Computed values

Within PBEsol, Ge₇C [P4̄3m] is found to have an average volume per atom of 20.0 Å³ per atom. Within PET-MAD-S 1.6 (machine-learned potential), ScVGaAs [Pmn2₁] (P = 16 GPa) is found to have an average volume per atom of 14.7 Å³ per atom. Experimentally, PdMn (P4/mmm) has a volume of 14.84 Å³/atom (diffraction). Within MACE-MPA-0 (machine-learned potential), PdMn [P4/mmm] (remark: not the ground state; doubtful: it relaxed to a cell whose proportions differ from the given one's by over 8%) is found to have an average volume per atom of 15.2 Å³ per atom. Mg₂Hg₃Zn₃S₈ [P3m1] (biaxially strained by -1% in the (0001) plane) was studied in MACE-MPA-0 (machine-learned potential), where its average volume per atom equals 23.1 Å³ per atom.